rhombohedral Rh2S3 (dirhodium trisulfide) (R-3c, No. 167), (0001) face, 5.3 Å film by HSEsol (remark: doubtful: the step to a band edge, which was taken from another method's bands, may not hold here) => electron affinity 4.98 eV
α-cobalt metal by r2SCAN => density of states within about 0.2 eV of the Fermi level 0.775 states/eV per atom, mean Fermi velocity 3.614 10⁵ m/s, spin polarisation near the Fermi level -68.31 %, largest spin moment on one atom 1.897 μB; vs lab value: ordered moment 1.71 μB (powder, for Co)
rhombohedral zirconium titanium carbide (ZrTiC) (R3m, No. 160), (11-20) face, 8.0 Å film by PBEsol => mean distance to the nearest neighbour 2.102 Å, distance between the film's outermost nuclei 6.566 Å, shortest distance between two atoms 1.996 Å
tetragonal NaFeAs (sodium iron arsenide) (P4/nmm, No. 129), (100) face, 7.7 Å film by PBEsol (remark: doubtful) => mean distance to the nearest neighbour 2.462 Å, distance between the film's outermost nuclei 6.847 Å, shortest distance between two atoms 2.243 Å
CuPt-ordered InGaSb2 (11-20), 8.9 Å film by LDA (remark: doubtful: it includes the strain energy of another functional's geometry) => surface energy 0.53 J/m2
Co2Cu (P2/m), (001) surface, 12.3 Å film by PET-OMat-S (machine-learned potential) => surface energy 1.67 J/m2
orthorhombic ZrHf2SiO8 (Pmmm, No. 47) by PBE => volume 11.8 Å³/atom
rock-salt LiCl (Fm-3m) by PET-MAD-S 1.6+D3(BJ) (machine-learned potential) => volume 16.3 Å³/atom; vs lab value: volume 17.00 Å³/atom (diffraction)
Ge3Si2C (P3m1) by optB88-vdW => density of states within about 0.4 eV of the Fermi level 0.118 states/eV per atom
monoclinic NbZrS2Te2 (P2/m, No. 10), two-dimensional crystal, 1 layer by rev-vdW-DF2 (remark: doubtful: the k-mesh, or the interpolation on it, may be too coarse) => density of states within about 0.2 eV of the Fermi level 0.625 states/eV per atom
TiAuAg2 (P4/mmm) by PBEsol => density of states within about 0.2 eV of the Fermi level 0.726 states/eV per atom, spin polarisation near the Fermi level 25.59 %, largest spin moment on one atom 0.707 μB
Ga2Se3 (P6122), (0001) surface, 16.0 Å film by PBEsol => computed band gap 0.96 eV; vs lab value: bulk Ga2Se3 (β, Cc): band gap 1.98 eV (300 K, indirect, optical absorption)
tetragonal diplatinum silicide by r2SCAN => computed band gap 0.00 eV
AlCu, (110) film, about 14 Å thick, with In for the outermost Al by LDA => work function 4.30 eV
magnesium zinc sulfide (MgZn2S3), (010)-oriented film, about 12 Å thick ({110} on the underlying cubic axes), with Te for the outermost S by revPBE+D3(BJ) => ionization energy 4.39 eV
trigonal scandium iron germanide (ScFeGe) (P31m, No. 157), neutral germanium-site vacancy (VGe) (next to 3 Fe and 6 Sc), 27-atom cell, from the pure elements by r2SCAN (remark: doubtful: it includes the strain energy of another functional's geometry) => defect formation energy 3.54 eV
monoclinic W2MoS3Se3 (Cm, No. 8), two-dimensional crystal, 2 layers by MACE-MPA-0+D3(BJ) (machine-learned potential) => cleavage energy 0.52 J/m2
zinc-blende CdSe (F-43m), (110) surface, 8.8 Å film by PBEsol => ionization energy 5.79 eV; vs lab value: CdSe (wurtzite, P63mc): ionisation energy 6.62 eV ((110) face, photothreshold)
monoclinic lead tin iodide (Pb3SnI8) (P2/m, No. 10), two-dimensional crystal, 1 layer by r2SCAN+D3(BJ) (remark: doubtful: it includes the strain energy of another functional's geometry) => energy of formation -0.88 eV/atom
W2VMoSi8 (P-1) by PBEsol => mean distance from V to its 10 nearest neighbours 2.570 Å
La2Si3N4O3 (P-421m), B substituting for Si (next to 4 N), 8.33% B by PBEsol => net spin moment of the cell 0.999 μB, largest spin moment on one atom 0.142 μB
tetragonal TiVMnFe intermetallic (P4mm, No. 99), (110) face, 4.1 Å film by PBEsol (remark: doubtful) => density of states within about 0.2 eV of the Fermi level 1.345 states/eV per atom
orthorhombic hafnium zirconium oxide (Hf3ZrO8) (Amm2, No. 38), neutral oxygen-site vacancy (VO) (site 5 of 6), 24-atom cell, from the pure elements by optB88-vdW (remark: doubtful: it includes the strain energy of another functional's geometry) => defect formation energy 6.70 eV
Y2AsPO8 (I-4m2) by MACE-MPA-0+D3(BJ) (machine-learned potential) => bulk modulus 139 GPa
rhombohedral magnesium zinc oxide (MgZnO2) (R-3m, No. 166), indium atom occupying a zinc lattice site (InZn), 1 in 7 by PBEsol => computed widest gap near the Fermi level 1.970 eV, computed gap between filled and empty levels 0.000 eV; vs lab value: Mg0.5Zn0.5O (alloy): band gap 4.5 eV (film, metastable solid solution)
W2SeTe3 (C2/m) by GLLB-SC (remark: doubtful) => hole mass (harmonic mean over directions) 0.509 m_e
hexagonal tantalum niobium nitride (TaNbN2) (P-6m2, No. 187) by SevenNet-0 (machine-learned potential) => shear modulus (Hill average) 152.1 GPa, Young's modulus (Hill average) 395.0 GPa, elastic constant C11 477.0 GPa, elastic constant C12 211.0 GPa, elastic constant C13 216.6 GPa, elastic constant C33 767.0 GPa
monoclinic Bi5SbTe9 (Cm, No. 8) by LDA => volume 32.9 Å³/atom
orthorhombic yttrium scandium nitride (YSc2N3) (Immm, No. 71), (010) face, 7.0 Å film by HSE06 => electron affinity 2.66 eV
TiNiSi (P4/nmm), (100) surface, 7.2 Å film by PBE => surface energy 2.39 J/m2
orthorhombic Nb2AsP (010) (Imm2, No. 44), 6.8 Å film by PBE => work function 4.59 eV
monoclinic magnesium copper oxide (MgCuO2) (P21/m, No. 11), silver atom occupying a copper lattice site (AgCu) (site 2 of 2), 1 in 8 by rev-vdW-DF2 (remark: doubtful: it includes the strain energy of another functional's geometry) => substitution energy 0.88 eV